Simulation summary

ordered Ge₀.₂₅Si₀.₇₅C [No. 156], fixed PbSi₃C₄ cell; HSE; calculated smallest direct gap 4.230 eV
cubic KBH₄ [No. 216], +2% uniaxial deformation along [110], cell otherwise fixed; HSE06@PBE; calculated smallest direct gap 7.627 eV
intermetallic TiPdSn [No. 216], fixed HfPdSn cell; optB88-vdW; calculated smallest direct gap 1.030 eV
ordered WS₁.₅Se₀.₅ [No. 25]; GLLB-SC; calculated smallest direct gap 1.629 eV
ordered In₀.₇₅Al₀.₂₅As [No. 8]; GW (G0W0 from PBE); calculated smallest direct gap 0.991 eV
ordered Ga₀.₅AlIn₀.₅O₃ [No. 146], under +1.5% shear between [11̄00] and [0001]; GGA-PBEsol; calculated smallest direct gap 3.335 eV
rutile MgF₂, at p = 5 GPa; GW (G0W0 from PBE); calculated smallest direct gap 11.78 eV; vs observed: MgF2 (P42/mnm) at ambient pressure: band gap 12.4 eV (reflectance)
wurtzite ZnO [No. 186], +1% uniaxial deformation along [112̄0], cell otherwise fixed; PBE0@PBE; calculated smallest direct gap 3.257 eV; vs observed: unstrained ZnO (wurtzite, P63mc): band gap 3.2 eV
AlGaN2 [P3m1]; PBE+D3(BJ); calculated smallest direct gap 2.187 eV
SnSSe [No. 12], -1% strain applied along the [010] axis; PBEsol0; calculated smallest direct gap 2.291 eV
Al₄N₃P [No. 6], under biaxial strain of +0.5% in the (001) plane; HSE06@PBE; calculated smallest direct gap 1.398 eV
Al₂GaPAs₂ [No. 156], under biaxial strain of +2% in the (0001) plane; WC; calculated smallest direct gap 1.047 eV
gray selenium (Se), under biaxial strain of -2% in the (0001) plane; HSE06@PBE; calculated smallest direct gap 0.823 eV; vs observed: unstrained Se (P3221): smallest direct gap 1.95 eV (at an unstated temperature)
aluminum indium nitride Al₂InN₃ [No. 164], +2% biaxial (0001) strain at constant perpendicular cell length; HSE06@PBE; calculated smallest direct gap 3.417 eV
Sb₂Te₃, ultrathin sheet; PBE+D3(BJ); calculated smallest direct gap 0.803 eV
zirconium oxide ZrO₂ [No. 137], under biaxial strain of +3% in the (110) plane; GW (G0W0 from PBE); calculated smallest direct gap 5.423 eV; vs observed: ZrO2 (tetragonal, P42/nmc): smallest direct gap 5.87 eV (film, nanostructure, 5 nm layers in Al2O3 nanolaminate, Al2O3 absorption subtracted, optical transmission and reflection)
copper gallium scandium oxide Cu₂GaScO₄ [No. 164], fixed Cu₂GaAlO₄ cell; PBE+U; calculated smallest direct gap 2.465 eV
ordered ZnS₀.₈Se₀.₂ [No. 119]; GGA-PBEsol; calculated smallest direct gap 1.816 eV
Hg₂BaSi₂Se₇ [No. 7]; HSE06@PBE; calculated smallest direct gap 1.891 eV
ordered CdSe₀.₅Te₀.₅ [No. 156]; HSE; calculated smallest direct gap 0.693 eV
Sr3Hf2ZrO9 [P4/mmm]; optB88-vdW; calculated smallest direct gap 3.887 eV
beta-SbO₂; GGA-PBEsol; calculated smallest direct gap 2.378 eV; vs observed: SbO2 (Pna21): band gap 3.26 eV (powder, UV-vis absorption at room temperature)
gallium phosphide GaP [No. 186], fixed GaAs cell; GW (G0W0 from PBE); calculated smallest direct gap 1.557 eV; vs observed: GaP (wurtzite, P63mc): band gap 2.13 eV (nanostructure, 4 K)
Al2PSb [R3m], at 0.5 GPa; HSEsol; calculated smallest direct gap 1.052 eV